Calculated properties

Task: estimate the DFT-LDA result for AlBGa2Sb4 (R3m, rhombohedral).
Answer: cell volume per atom 25.3 Å3/atom

Task: estimate the PET-OMAD-S (machine-learned potential) result for N3Sc2Y (P21/m, monoclinic).
Answer: cell volume per atom 12.2 Å3/atom

As measured, Pd3Ti (Pm-3m) has a volume of 13.94 Å³/atom (diffraction).
Task: estimate the r2SCAN meta-GGA result for L12 Pd3Ti (Pm-3m, cubic).
Answer: cell volume per atom 14.9 Å3/atom

Q: What does DFT (PBEsol) give for BSb (F-43m)?
A: The cell volume per atom is 17.9 Å3/atom.

Task: estimate the BLYP result for Heusler VMn2Al (Fm-3m) (remark: doubtful).
Answer: cell volume per atom 12.7 Å3/atom

As measured, O3PbZr (Amm2) has a volume of 14.36 Å³/atom (diffraction).
Q: What does r2SCAN meta-GGA give for O3PbZr (Amm2, orthorhombic)?
A: The cell volume per atom is 14.7 Å3/atom.

Task: estimate the MEAM (force field) result for Co2Fe2MnNi7 (Amm2, orthorhombic) (biaxial ε∥ = -2.4%, (001) plane).
Answer: cell volume per atom 11.0 Å3/atom

Task: estimate the DFT (PBEsol) result for N8Si3Zr3 (Pm, monoclinic).
Answer: cell volume per atom 13.2 Å3/atom

Task: estimate the DFT (PBEsol) result for Hf2NbO8Ti (P-42m, tetragonal) (biaxial ε∥ = -0.75%, (001) plane) (remark: doubtful: the cells may be in different spin or electronic states, so their differences needn't come from the stated change).
Answer: cell volume per atom 10.4 Å3/atom

Task: estimate the DFT (PBEsol) result for HfN4TiZr2 (Pmm2, orthorhombic) (biaxial ε∥ = -1%, (001) plane).
Answer: cell volume per atom 10.9 Å3/atom

Q: What does DFT (PBE) give for Cd6Co2In3K (P6/mmm, hexagonal)?
A: The cell volume per atom is 24.1 Å3/atom.

Q: What does DFT (PBEsol) give for spinel CoFe2O4 (remark: doubtful: the run may have ended in a false, metastable or unconverged electronic or spin state)?
A: The cell volume per atom is 9.2 Å3/atom.

In the lab, CoCrO4 (Cmcm) shows a volume of 11.92 Å³/atom (diffraction).
Task: estimate the PET-OMat-S (machine-learned potential) result for CoCrO4 (Cmcm).
Answer: cell volume per atom 12.4 Å3/atom

Task: estimate the SevenNet-0 (machine-learned potential) result for O6ReW (P4/mmm, tetragonal).
Answer: cell volume per atom 14.0 Å3/atom

Q: What does PET-OMat-S (machine-learned potential) give for C2TaTi (R-3m, rhombohedral) (biaxial ε∥ = +3%, (0001) plane)?
A: The cell volume per atom is 11.2 Å3/atom.

Q: What does rev-vdW-DF2 give for PbReS2Se2 (P3m1, trigonal) (1.5 GPa)?
A: The cell volume per atom is 21.7 Å3/atom.

Task: estimate the r2SCAN meta-GGA result for CdHgS2 (P3m1, trigonal) (biaxial ε∥ = +2.4%, (10-10) plane).
Answer: cell volume per atom 26.3 Å3/atom

Q: What does DFT (PBE) give for CrGe2Si2W (Amm2, orthorhombic)?
A: The cell volume per atom is 13.9 Å3/atom.

In experiments on unstrained O2Ti (P42/mnm), the volume is 10.39 Å³/atom (diffraction).
Q: What does vdW-DF-C09 give for O2Ti-II (Pbcn, orthorhombic) (uniaxial strain ε = +1% along [001])?
A: The cell volume per atom is 10.2 Å3/atom.

Q: What does SevenNet-0 (machine-learned potential) give for GeNbSb (P4/nmm, tetragonal) (uniaxial strain ε = +1.5% along [110])?
A: The cell volume per atom is 19.6 Å3/atom.

Q: What does DFT (PBE) give for Fe4GeSi3 (R3, rhombohedral)?
A: The cell volume per atom is 11.4 Å3/atom.

Q: What does DFT (PBEsol) give for AgF6K2Mn (Fm-3m, cubic)?
A: The cell volume per atom is 15.3 Å3/atom.

In the lab, VN (Fm-3m) shows a volume of 8.82 Å³/atom (293 K, diffraction).
Q: What does PET-MAD-S 1.6 (machine-learned potential) give for VN (P63mc)?
A: The cell volume per atom is 10.7 Å3/atom.

Q: What does SevenNet-l3i5 (machine-learned potential) give for GeHfO8Ti2 (Pm, monoclinic)?
A: The cell volume per atom is 17.6 Å3/atom.